We ran a photodiode's simulation (drift-diffusion, with HSE06's gap and AMSET on r²SCAN's bands) on Zn3TeO6 (space group R-3) (wavelength: 193, thickness: 1200, diameter: 40, bias: 3, gap: HSE06, bands: semilocal) and found that its quantum efficiency at 193 nm is 100 % and its saturation current density is 1556.5 A/cm².
We ran HSE06 on Al3ScC3 (space group P63/mmc, No. 194) and found that its complexity factor of the electrons in HSE06 is 4.6, its electron mass in HSE06, in the lightest direction is 0.30 mₑ, its electron mass in HSE06, in the heaviest direction is 0.72 mₑ, its least vertical distance from the electrons' band to the next, near its edge, in HSE06 is 0.13 eV, its assured complexity factor of the electrons in HSE06 is 4.6 and its assured density-of-states mass of the electrons in HSE06 is 1.04 mₑ.
As measured, TmPd2Sn (Fm-3m) has a volume of 19.14 Å³/atom (diffraction). We ran r2SCAN on TmPd2Sn (space group Fm-3m) and found that its volume is 18.7 Å³/atom.
When Sn4Ge3Si (space group P-43m) is calculated with r2SCAN, the formation energy is 0.06 eV/atom.
When CaMn2N2 (space group P-3m1) is calculated with r2SCAN, the formation energy is -0.74 eV/atom.
We ran r2SCAN on Fe6TbGe4(0001) surface (space group R-3m, No. 166) and found that its work function is 3.68 eV.
When Bi2O7Se2 (space group P42/ncm, No. 138) is calculated with HSE06, on the structure from r²SCAN+rVV10, the electronic permittivity in HSE06 is 4.87.
When W5Mo4Re3C12 (space group P-6) is calculated with Meep, on r²SCAN, the wire-grid extinction ratio at 365 nm is 57.8 dB and the wire-grid transmittance at 365 nm is 58 %.
When Ag3P (space group I-43d) (no spin) is calculated with r²SCAN+rVV10, the formation energy is 0.10 eV/atom.
We ran r²SCANh on ZnI2Cl (space group C2, No. 5) and found that its electronic permittivity is 3.73, its lowest optical vibration at Γ is 26 cm⁻¹ and its highest vibration at Γ, with the longitudinal shift is 293 cm⁻¹.
When HgAs2 (space group P41212, No. 92) is calculated with HSE06, the calculated least direct gap is 0.72 eV.
When IrRhP(100) surface (space group F-43m, No. 216) is calculated with r2SCAN, the surface energy is 1.98 J/m2.